Relaxed structures from a DFT study of interstitial W in AlSb (F-43m)

They can include metastable forms and reference structures, such as a clean host or a free molecule. Learned potentials proposed many of the starting structures, and made any amorphous part.

A periodic cell (Al27Sb27W, charge -2, net moment 2 μB), relaxed in HSE06:
55
Lattice="9.2372 0 -9.2372 0 9.2372 -9.2372 9.2372 9.2372 0" pbc="T T T"
Sb 13.875 13.869 -16.959
Sb 10.807 10.777 -16.922
Sb 16.935 16.953 -16.949
Al 9.277 12.317 -15.381
Al 15.367 12.318 -15.4
Al 12.34 15.359 -15.395
Al 18.457 15.399 -15.408
Al 15.386 18.466 -15.39
Sb 10.76 7.706 -13.858
Sb 7.703 10.775 -13.863
W 13.857 13.891 -13.853
Sb 16.932 13.859 -13.887
Sb 13.854 16.944 -13.86
Sb 13.863 10.794 -13.85
Sb 10.785 13.865 -13.819
Al 12.299 6.155 -12.312
Al 9.23 9.234 -12.304
Al 6.167 12.311 -12.319
Al 12.348 12.316 -12.31
Al 18.436 12.306 -12.331
Al 9.256 15.404 -12.305
Al 15.368 15.358 -12.327
Al 12.325 18.467 -12.327
Sb 10.76 4.604 -10.781
Sb 7.676 7.684 -10.804
Sb 13.841 7.706 -10.771
Sb 4.628 10.769 -10.783
Sb 10.786 10.779 -10.787
Sb 16.913 10.769 -10.785
Sb 7.713 13.857 -10.775
Sb 10.78 16.954 -10.762
Sb 13.845 13.864 -10.748
Al 9.242 0.027 -9.233
Al 3.077 6.159 -9.229
Al 9.232 6.155 -9.242
Al 6.178 9.229 -9.246
Al 12.294 9.227 -9.231
Al 3.094 12.319 -9.236
Al 9.236 12.277 -9.238
Al 15.383 12.307 -9.24
Sb 7.71 4.604 -7.696
Sb 4.634 7.706 -7.702
Sb 10.787 7.684 -7.68
Sb 7.687 10.78 -7.688
Sb 13.844 10.768 -7.691
Sb 10.764 13.854 -7.701
Al 6.176 6.156 -6.161
Al 9.24 9.233 -6.176
Al 12.309 12.309 -6.155
Al 3.108 9.229 -6.13
Sb 4.618 4.628 -4.618
Sb 7.716 7.706 -4.618
Sb 10.772 10.772 -4.617
Al 6.136 9.223 -3.102
Al 6.162 6.161 -0.01

A periodic cell (Al27Sb27W, charge +3, net moment 3 μB), relaxed in DD-RSH-CAM:
55
Lattice="9.2372 0 -9.2372 0 9.2372 -9.2372 9.2372 9.2372 0" pbc="T T T"
Sb 10.772 10.752 -16.941
Sb 13.869 13.834 -16.891
Sb 16.95 16.932 -16.928
Al 6.202 9.236 -15.414
Al 9.243 12.269 -15.42
Sb 10.799 7.677 -13.841
Sb 7.701 10.781 -13.837
Sb 13.866 10.797 -13.847
Sb 10.822 13.837 -13.843
W 13.866 13.829 -13.847
Sb 16.913 13.836 -13.849
Sb 13.867 16.901 -13.846
Al 9.248 9.225 -12.354
Al 3.059 9.235 -12.276
Al 9.245 15.416 -12.274
Al 6.246 6.233 -12.228
Al 12.244 12.225 -12.222
Sb 10.798 4.611 -10.777
Sb 13.866 7.677 -10.776
Sb 4.636 10.78 -10.776
Sb 16.96 10.752 -10.753
Sb 7.702 13.842 -10.774
Sb 13.863 13.834 -10.799
Sb 10.783 16.932 -10.763
Sb 7.766 7.741 -10.707
Sb 10.737 10.708 -10.713
Al 6.205 3.031 -9.221
Al 9.249 6.091 -9.226
Al 3.057 6.177 -9.225
Al 6.117 9.225 -9.226
Al 12.379 9.224 -9.225
Al 3.055 12.269 -9.233
Al 9.249 12.347 -9.225
Al 6.203 15.415 -9.229
Al 9.247 18.447 -9.228
Sb 7.698 4.612 -7.677
Sb 4.63 7.676 -7.676
Sb 10.732 7.738 -7.745
Sb 7.76 10.708 -7.739
Sb 13.862 10.779 -7.677
Sb 10.796 13.843 -7.678
Al 0.015 6.179 -6.179
Al 12.253 6.235 -6.223
Al 3.052 9.22 -6.185
Al 6.256 12.226 -6.229
Al 3.102 3.08 -6.136
Al 6.159 6.136 -6.138
Al 9.251 9.224 -6.1
Sb 4.629 4.613 -4.609
Sb 7.699 7.678 -4.613
Sb 10.796 10.78 -4.615
Al 6.159 3.083 -3.079
Al 3.101 6.136 -3.077
Al 0.016 3.031 -3.033
Al 6.206 9.22 -3.033

A periodic cell (Al27Sb27W, charge +2, net moment 2 μB), relaxed in DD-RSH-CAM:
55
Lattice="9.2372 0 -9.2372 0 9.2372 -9.2372 9.2372 9.2372 0" pbc="T T T"
Al 12.298 12.295 -18.463
Al 15.418 15.416 -18.459
Sb 10.768 10.769 -16.944
Sb 13.871 13.835 -16.88
Sb 16.942 16.949 -16.937
Al 12.297 9.249 -15.414
Al 9.248 12.295 -15.414
Sb 10.789 7.693 -13.857
Sb 13.854 10.837 -13.858
Sb 16.931 13.835 -13.876
W 13.856 13.867 -13.857
Sb 13.846 16.987 -13.863
Sb 7.698 10.797 -13.848
Sb 10.829 13.836 -13.843
Al 9.212 9.207 -12.354
Al 6.149 6.193 -12.335
Al 15.417 9.249 -12.298
Al 9.252 15.417 -12.295
Al 12.246 12.243 -12.218
Sb 10.791 4.618 -10.784
Sb 7.698 7.682 -10.774
Sb 13.863 7.692 -10.782
Sb 4.625 10.797 -10.777
Sb 16.945 10.771 -10.768
Sb 13.833 13.832 -10.791
Sb 7.698 13.862 -10.776
Sb 10.773 16.949 -10.771
Sb 10.72 10.701 -10.737
Al 9.225 6.111 -9.251
Al 6.119 9.21 -9.261
Al 6.183 3.053 -9.236
Al 12.352 9.222 -9.227
Al 9.237 12.336 -9.238
Al 12.291 15.421 -9.24
Al 9.236 18.469 -9.237
Sb 7.736 10.704 -7.754
Sb 7.691 4.618 -7.685
Sb 4.615 7.693 -7.687
Sb 10.738 7.703 -7.74
Sb 13.849 10.791 -7.696
Sb 10.777 13.857 -7.699
Al 6.192 0.026 -6.189
Al 3.084 3.094 -6.154
Al 0.002 6.185 -6.185
Al 12.297 6.254 -6.174
Al 6.265 12.247 -6.219
Al 6.152 6.153 -6.149
Al 9.248 9.221 -6.127
Sb 4.619 4.622 -4.619
Sb 7.693 7.692 -4.615
Sb 10.778 10.791 -4.629
Al 0.005 3.051 -3.054
Al 6.155 3.096 -3.082
Al 3.09 6.153 -3.085
Al 3.045 0.028 -3.047

A periodic cell (Al27Sb27W, charge +1, net moment 1 μB), relaxed in DD-RSH-CAM:
55
Lattice="9.2372 0 -9.2372 0 9.2372 -9.2372 9.2372 9.2372 0" pbc="T T T"
Sb 10.774 10.793 -16.938
Sb 13.897 13.842 -16.931
Sb 16.947 16.962 -16.942
Al 12.309 9.272 -15.401
Al 12.33 15.388 -15.377
Sb 10.786 7.698 -13.867
Sb 13.859 10.873 -13.856
Sb 16.937 13.841 -13.889
W 13.856 13.868 -13.856
Sb 13.855 16.969 -13.857
Sb 7.698 10.785 -13.849
Sb 10.773 13.845 -13.822
Al 9.214 9.202 -12.342
Al 15.406 9.272 -12.309
Al 9.24 15.415 -12.28
Al 15.376 15.384 -12.337
Al 12.227 12.303 -12.232
Sb 10.785 4.625 -10.785
Sb 7.684 7.662 -10.789
Sb 13.871 7.697 -10.785
Sb 10.749 10.697 -10.75
Sb 4.623 10.786 -10.777
Sb 16.941 10.792 -10.772
Sb 7.706 13.846 -10.769
Sb 13.82 13.842 -10.774
Sb 10.766 16.963 -10.766
Al 6.131 9.203 -9.261
Al 9.238 0.023 -9.235
Al 6.169 3.071 -9.236
Al 12.307 3.074 -9.236
Al 9.235 6.136 -9.241
Al 12.342 9.202 -9.217
Al 9.24 12.298 -9.24
Al 6.197 15.414 -9.232
Al 12.279 15.413 -9.24
Sb 7.69 4.626 -7.69
Sb 4.605 7.699 -7.689
Sb 10.788 7.658 -7.693
Sb 7.73 10.695 -7.732
Sb 13.849 10.784 -7.699
Sb 10.769 13.845 -7.705
Al 6.179 0.013 -6.178
Al 3.081 3.086 -6.157
Al 9.235 3.071 -6.169
Al 6.152 6.161 -6.153
Al 6.253 12.297 -6.245
Al 9.235 15.412 -6.192
Al 9.261 9.2 -6.137
Sb 4.619 4.622 -4.619
Sb 7.69 7.698 -4.608
Sb 10.775 10.783 -4.628
Al 3.057 0.014 -3.06
Al 0.002 3.07 -3.069
Al 6.157 3.087 -3.08
Al 3.087 6.161 -3.085

A periodic cell (Al27Sb27W), relaxed in DD-RSH-CAM with forces of up to 0.11 eV/Å left:
55
Lattice="9.2372 0 -9.2372 0 9.2372 -9.2372 9.2372 9.2372 0" pbc="T T T"
Al 12.321 12.309 -18.459
Sb 10.777 10.781 -16.933
Sb 13.88 13.865 -16.923
Sb 16.945 16.954 -16.941
Al 12.31 9.25 -15.399
Al 9.255 12.313 -15.39
Al 12.331 15.387 -15.386
Al 15.401 18.466 -15.405
Sb 10.778 7.689 -13.866
Sb 7.698 10.777 -13.859
Sb 13.867 10.783 -13.853
W 13.855 13.869 -13.853
Sb 16.917 13.865 -13.874
Sb 13.851 16.94 -13.86
Sb 10.792 13.873 -13.835
Al 9.232 9.222 -12.329
Al 15.408 9.248 -12.3
Al 6.159 12.315 -12.317
Al 12.312 12.302 -12.308
Al 18.456 12.309 -12.321
Al 9.252 15.408 -12.298
Al 15.37 15.385 -12.337
Sb 10.779 4.607 -10.781
Sb 7.682 7.678 -10.795
Sb 13.868 7.69 -10.776
Sb 4.617 10.777 -10.779
Sb 10.776 10.761 -10.782
Sb 16.94 10.781 -10.769
Sb 7.702 13.859 -10.777
Sb 13.838 13.868 -10.783
Sb 10.769 16.955 -10.767
Al 9.241 0.011 -9.233
Al 9.234 6.146 -9.241
Al 6.148 9.223 -9.244
Al 12.326 9.224 -9.236
Al 9.242 12.318 -9.243
Al 15.392 12.31 -9.25
Al 6.183 15.403 -9.222
Al 12.296 15.405 -9.248
Sb 7.694 4.611 -7.693
Sb 4.609 7.696 -7.694
Sb 10.785 7.68 -7.691
Sb 7.702 10.76 -7.707
Sb 13.855 10.777 -7.699
Sb 10.774 13.857 -7.7
Al 3.079 3.078 -6.157
Al 6.158 6.157 -6.156
Al 9.241 9.224 -6.152
Al 6.171 12.294 -6.17
Al 9.221 15.399 -6.177
Sb 4.619 4.618 -4.619
Sb 7.696 7.697 -4.609
Sb 10.773 10.778 -4.62
Al 3.081 6.154 -3.078
Al 12.305 9.23 -3.074

A periodic cell (Al27Sb27W, charge -1, net moment 1 μB), relaxed in DD-RSH-CAM:
55
Lattice="9.2372 0 -9.2372 0 9.2372 -9.2372 9.2372 9.2372 0" pbc="T T T"
Al 12.331 12.32 -18.45
Sb 10.791 10.78 -16.92
Sb 13.894 13.869 -16.928
Sb 16.944 16.962 -16.94
Al 9.269 12.325 -15.377
Al 12.351 15.388 -15.372
Al 18.456 15.396 -15.411
Sb 10.764 7.692 -13.861
Sb 7.706 10.784 -13.86
Sb 13.865 10.756 -13.851
W 13.856 13.872 -13.855
Sb 16.914 13.859 -13.892
Sb 13.852 16.969 -13.859
Sb 10.8 13.871 -13.817
Al 12.312 6.16 -12.311
Al 9.225 9.222 -12.316
Al 6.161 12.315 -12.314
Al 12.339 12.283 -12.327
Al 18.445 12.319 -12.332
Al 9.257 15.403 -12.299
Al 15.353 15.382 -12.349
Sb 10.772 4.602 -10.776
Sb 7.672 7.665 -10.806
Sb 13.859 7.696 -10.764
Sb 4.616 10.78 -10.771
Sb 10.768 10.764 -10.776
Sb 16.929 10.776 -10.782
Sb 7.708 13.86 -10.772
Sb 13.822 13.863 -10.782
Sb 10.771 16.963 -10.768
Al 15.382 12.318 -9.26
Al 9.242 0.024 -9.231
Al 9.234 6.148 -9.241
Al 6.163 9.224 -9.25
Al 12.309 9.226 -9.229
Al 9.24 12.294 -9.24
Al 6.18 15.404 -9.225
Al 12.298 15.402 -9.249
Sb 7.702 4.604 -7.698
Sb 4.616 7.698 -7.709
Sb 10.792 7.671 -7.68
Sb 7.708 10.764 -7.709
Sb 13.855 10.781 -7.707
Sb 10.768 13.859 -7.704
Al 6.159 0.01 -6.162
Al 6.163 6.161 -6.161
Al 9.247 9.225 -6.165
Al 6.138 12.28 -6.152
Al 12.314 12.316 -6.161
Al 3.088 9.225 -6.148
Sb 4.618 4.624 -4.619
Sb 7.713 7.695 -4.614
Sb 10.766 10.784 -4.619
Al 3.074 0.01 -3.08
Al 6.158 9.223 -3.079

A periodic cell (Al27Sb27W, charge -2), relaxed in DD-RSH-CAM:
55
Lattice="9.2372 0 -9.2372 0 9.2372 -9.2372 9.2372 9.2372 0" pbc="T T T"
Al 12.342 12.346 -18.465
Al 15.44 15.452 -18.368
Sb 10.786 10.831 -16.923
Sb 13.916 13.829 -16.887
Sb 16.978 16.982 -16.813
Al 12.445 15.459 -15.36
Al 18.034 15.216 -14.951
Sb 10.663 7.719 -13.891
W 7.711 7.991 -13.859
Sb 7.714 10.968 -13.856
Sb 10.845 13.929 -13.858
Sb 13.754 10.664 -13.848
Sb 16.963 13.083 -13.841
Sb 14.002 16.983 -13.819
Al 15.865 15.218 -12.76
Al 12.219 6.202 -12.348
Al 3.199 9.18 -12.289
Al 9.254 9.375 -12.321
Al 12.394 12.385 -12.299
Al 9.275 15.427 -12.294
Sb 7.689 7.726 -10.899
Sb 14.015 14.018 -10.93
Sb 10.758 4.575 -10.811
Sb 13.835 7.657 -10.751
Sb 4.648 10.832 -10.782
Sb 10.804 10.871 -10.767
Sb 16.935 10.66 -10.661
Sb 7.71 13.927 -10.729
Sb 10.832 16.947 -10.74
Al 9.227 6.203 -9.345
Al 6.149 9.167 -9.341
Al 15.387 12.386 -9.308
Al 12.327 9.275 -9.243
Al 9.27 12.385 -9.179
Al 12.326 15.302 -9.242
Al 0.043 9.177 -9.135
Sb 7.71 4.684 -7.752
Sb 7.721 10.667 -7.815
Sb 4.59 7.702 -7.74
Sb 10.823 7.659 -7.729
Sb 13.844 10.879 -7.723
Sb 10.637 14.017 -7.556
Al 6.061 12.008 -6.268
Al 6.167 0.155 -6.165
Al 9.267 3.189 -6.174
Al 6.148 6.186 -6.186
Al 2.99 9.168 -6.182
Al 9.272 9.206 -6.186
Al 12.258 12.386 -6.183
Sb 4.579 4.685 -4.626
Sb 7.71 7.698 -4.622
Sb 10.908 10.658 -4.635
Al 6.156 3.188 -3.07
Al 6.147 9.205 -3.058
Al 9.38 11.986 -2.953

A periodic cell (Al27Sb27W, charge +4), relaxed in DD-RSH-CAM:
55
Lattice="9.2372 0 -9.2372 0 9.2372 -9.2372 9.2372 9.2372 0" pbc="T T T"
Al 12.289 12.27 -18.452
Sb 10.755 10.747 -16.95
Sb 13.89 13.804 -16.879
Sb 16.951 16.933 -16.913
Al 12.281 9.247 -15.418
Al 6.218 9.252 -15.402
Al 9.234 12.265 -15.425
W 13.85 13.763 -13.857
Sb 16.981 13.831 -13.865
Sb 10.805 7.688 -13.827
Sb 7.704 10.795 -13.823
Sb 13.862 10.814 -13.849
Sb 10.78 13.83 -13.844
Sb 13.855 16.982 -13.839
Al 9.207 9.205 -12.353
Al 15.397 15.414 -12.358
Al 12.208 12.278 -12.225
Sb 10.811 4.611 -10.771
Sb 13.883 7.676 -10.773
Sb 4.625 10.791 -10.786
Sb 7.702 13.836 -10.775
Sb 13.848 13.805 -10.79
Sb 10.774 16.935 -10.762
Sb 7.707 7.659 -10.747
Sb 10.731 10.652 -10.699
Sb 16.969 10.756 -10.748
Al 6.089 9.207 -9.269
Al 6.208 3.028 -9.223
Al 9.238 6.09 -9.236
Al 3.062 6.184 -9.242
Al 12.415 9.216 -9.194
Al 9.256 12.371 -9.226
Al 6.211 15.411 -9.208
Al 9.234 18.438 -9.226
Sb 7.758 10.655 -7.769
Sb 7.689 4.611 -7.676
Sb 4.619 7.684 -7.677
Sb 10.764 7.673 -7.733
Sb 13.872 10.784 -7.659
Sb 10.813 13.838 -7.685
Al 0.043 6.196 -6.189
Al 6.32 12.27 -6.198
Al 3.116 3.098 -6.133
Al 6.158 6.158 -6.147
Al 12.327 6.227 -6.122
Al 9.286 9.218 -6.098
Sb 4.633 4.633 -4.606
Sb 7.694 7.692 -4.627
Sb 10.794 10.799 -4.626
Al 6.149 3.098 -3.077
Al 3.103 6.155 -3.066
Al 3.028 0.022 -3.033
Al 0.027 3.034 -3.027
Al 9.235 6.198 -3.041
Al 6.208 9.248 -3.038

A periodic cell (Al27Sb27W, charge +4, net moment 2 μB), relaxed in DD-RSH-CAM:
55
Lattice="9.2372 0 -9.2372 0 9.2372 -9.2372 9.2372 9.2372 0" pbc="T T T"
Sb 10.756 10.757 -16.953
Sb 13.856 13.836 -16.908
Sb 16.942 16.938 -16.939
Al 12.28 9.246 -15.433
Sb 10.785 7.692 -13.85
Sb 13.856 10.812 -13.857
Sb 10.803 13.84 -13.858
W 13.855 13.802 -13.858
Sb 16.91 13.841 -13.856
Sb 13.855 16.921 -13.857
Sb 7.689 10.785 -13.847
Al 9.226 9.241 -12.359
Al 6.219 6.245 -12.252
Al 15.432 9.245 -12.28
Al 12.215 12.252 -12.218
Sb 10.788 4.619 -10.788
Sb 13.856 7.688 -10.783
Sb 4.624 10.783 -10.79
Sb 16.954 10.759 -10.76
Sb 7.693 13.846 -10.783
Sb 13.854 13.835 -10.803
Sb 10.771 16.939 -10.772
Sb 7.747 7.733 -10.723
Sb 10.723 10.702 -10.721
Al 6.196 3.041 -9.229
Al 9.236 6.114 -9.238
Al 3.045 6.192 -9.236
Al 6.108 9.242 -9.248
Al 12.365 9.241 -9.227
Al 9.239 12.365 -9.238
Al 9.236 18.457 -9.238
Sb 10.729 7.728 -7.751
Sb 7.751 10.703 -7.756
Sb 7.686 4.619 -7.688
Sb 4.62 7.689 -7.692
Sb 13.85 10.783 -7.685
Sb 10.784 13.845 -7.691
Al 6.264 12.252 -6.253
Al 6.194 0.013 -6.189
Al 9.228 3.044 -6.195
Al 0.008 6.195 -6.191
Al 6.152 6.17 -6.152
Al 12.256 6.245 -6.222
Al 3.091 3.099 -6.149
Al 9.25 9.241 -6.118
Sb 4.62 4.622 -4.618
Sb 7.692 7.692 -4.625
Sb 10.786 10.784 -4.629
Al 6.149 3.1 -3.087
Al 3.087 6.169 -3.085
Al 3.043 0.013 -3.049
Al 0.01 3.044 -3.044
Al 9.232 6.196 -3.047
Al 3.041 3.042 -0.009
Al 6.194 6.192 -0.001

A periodic cell (Al27Sb27W, charge -2, net moment 2 μB), relaxed in DD-RSH-CAM:
55
Lattice="9.2372 0 -9.2372 0 9.2372 -9.2372 9.2372 9.2372 0" pbc="T T T"
Sb 13.874 13.868 -16.956
Sb 10.804 10.781 -16.923
Sb 16.936 16.954 -16.947
Al 9.272 12.318 -15.384
Al 15.372 12.313 -15.401
Al 12.335 15.36 -15.396
Al 18.459 15.401 -15.408
Al 15.388 18.469 -15.392
Sb 10.762 7.707 -13.855
Sb 7.704 10.776 -13.862
Sb 13.863 10.787 -13.85
W 13.857 13.888 -13.853
Sb 16.932 13.858 -13.885
Sb 13.854 16.942 -13.86
Sb 10.785 13.863 -13.821
Al 12.298 6.151 -12.312
Al 9.229 9.233 -12.304
Al 6.167 12.31 -12.32
Al 12.343 12.311 -12.309
Al 18.441 12.307 -12.328
Al 9.253 15.406 -12.305
Al 15.373 15.359 -12.326
Al 12.323 18.469 -12.325
Sb 10.762 4.607 -10.781
Sb 7.679 7.686 -10.802
Sb 13.837 7.707 -10.773
Sb 4.628 10.77 -10.782
Sb 10.784 10.776 -10.785
Sb 16.916 10.774 -10.784
Sb 7.711 13.857 -10.774
Sb 13.846 13.863 -10.752
Sb 10.779 16.955 -10.763
Al 9.242 0.027 -9.233
Al 3.076 6.162 -9.23
Al 9.231 6.152 -9.242
Al 6.179 9.228 -9.247
Al 12.293 9.226 -9.23
Al 3.09 12.318 -9.237
Al 9.236 12.277 -9.238
Al 15.388 12.307 -9.238
Sb 7.708 4.608 -7.695
Sb 4.638 7.706 -7.701
Sb 10.784 7.685 -7.683
Sb 7.689 10.778 -7.69
Sb 13.843 10.769 -7.693
Sb 10.765 13.854 -7.702
Al 6.177 6.152 -6.16
Al 9.241 9.232 -6.176
Al 12.308 12.308 -6.154
Al 3.1 9.226 -6.137
Sb 4.618 4.627 -4.618
Sb 7.714 7.708 -4.621
Sb 10.771 10.773 -4.617
Al 6.143 9.222 -3.094
Al 6.163 6.165 -0.009
